At the rVV10 level, Cu2Rb2S4Ti in P4_2/mcm, #132 shows a calculated bandgap energy of 1.58 eV. Experiment gives Cu2Rb2S4Ti (P42/mcm) a band gap of 2.19 eV (optical absorption).

According to B3LYP, Mg2Si in Fm-3m, #225 has a Debye temperature of 586 K. As measured, it has a Debye temperature of 578 K (from elastic constants, from measured elastic constants).

At the PBE level, B12Zr in Fm-3m, #225 shows an a-axis lattice constant of 7.401 angstrom. When B12Zr (Fm-3m) is measured, a = 7.41 Å (D2f).

According to LAK, NbRh3 in Pm-3m, #221 has a heat of formation of -0.53 eV/atom.

According to revPBE+D3, Ba2Ge2O8Ti in Cmm2, #35 has a static relative permittivity of 22.3.

According to revPBE+D3, chalcopyrite CuGaS2 in I-42d, #122 has a V/N of 18.2 Å3/atom. In experiments on CuGaS2 (I-42d), the volume is 18.75 Å³/atom (diffraction).

At the revTPSS level, tetragonal KO2 in I4/mmm shows a heat of formation of -0.85 eV/atom. Measurements on it find a formation enthalpy of -284.5 kJ/mol (tetragonal, 298 K).

At the BEEF-vdW level, α-Fe2O3 shows an aggregate shear modulus of 67.5 GPa, a polycrystalline Young's modulus E of 179 GPa, an isotropic Poisson ratio ν of 0.323, a C11 of 283 GPa, a C12 of 135 GPa and a C13 of 107 GPa. As measured, it has a shear modulus of 95.2 GPa (hematite, isotropic polycrystalline average), a Young's modulus of 228 GPa (298 K), a Poisson's ratio of 0.311 (298 K) and a C11 of 355.9 GPa (single crystal, 298 K, ultrasonic).

According to B3LYP, S3Zr in P2_1/m, #11 (remark: it relaxed far from the starting structure) has a heat of formation of -1.38 eV/atom. In experiments on S3Zr (P21/m), the formation enthalpy is -619.8 kJ/mol (powder, assessed value from Chemical Thermodynamics of Zirconium).

According to PBE, BiGdPd in F-43m, #216 has a V/N of 26.0 Å3/atom.

According to rVV10, zinc-blende CdTe in F-43m has a V/N of 36.4 Å3/atom. In the lab, it shows a volume of 34.01 Å³/atom (diffraction).

At the BLYP level, Cr3Si in Pm-3n shows a bulk modulus B0 of 221 GPa.

At the HSEsol level, MnNb2O6 in Pbcn shows a heat of formation of -2.71 eV/atom.

According to PBE, dioptase (CuSiO3·H2O) has a local spin moment on Cu of 0.59 μ_B.

According to r²SCAN+D3, CsCl-type HfRh has a net magnetic moment μ of 0.00 μB per atom.

At the HSE06 level, A15 Nb3Sn in Pm-3n shows a heat of formation of -0.28 eV/atom. Experiment gives NbSn0.3333 (alloy, Pm-3n) a formation enthalpy of -21.59 kJ/mol (298 K, Knudsen effusion mass spectrometry at high temperature).

At the r²SCAN+D3 level, B4Mg in Pnma, #62 shows an a-axis lattice constant of 5.449 angstrom, a lattice constant b of 4.363 angstrom and a cell parameter along the c axis of 7.377 angstrom. In the lab, it shows a = 5.464, b = 4.428, c = 7.472 Å (diffraction, on the paper's own axes).

According to r²SCAN, harmonic, zircon-type O4PTm (remark: without LO-TO splitting) has a highest Γ-point phonon frequency of 1069 cm⁻¹. Measurements on it find a highest zone-centre phonon of 1061 cm⁻¹ (295 K, micro-Raman).

At the vdW-DF2 level, delafossite CuInO2 in R-3m, #166 shows a V/N of 15.1 Å3/atom. In experiments on CuInO2 (R-3m), the volume is 13.60 Å³/atom (diffraction).

According to DD-r²SCANH, vacancy-ordered double perovskite Cs2I6Sn (at the r2SCAN+rVV10 geometry) has a calculated direct gap Eg^dir of 1.39 eV.

According to r²SCAN+rVV10, Fe7C3 in Pnma has a V/N of 9.0 Å3/atom. Experiment gives Fe7C3 (Pnma) a volume of 9.31 Å³/atom (diffraction).

At the MS2 level, AlCe3 in P6_3/mmc, #194 shows a heat of formation of -0.18 eV/atom. When AlCe3 (P63/mmc) is measured, the formation enthalpy is -108 kJ/mol (powder, 300 K, direct isoperibol calorimetry).

According to HSE06, srebrodolskite (Ca2Fe2O5) has a calculated direct gap Eg^dir of 3.37 eV.

According to r²SCAN+rVV10, Zr5Ge3 in P63/mcm has a heat of formation of -0.90 eV/atom.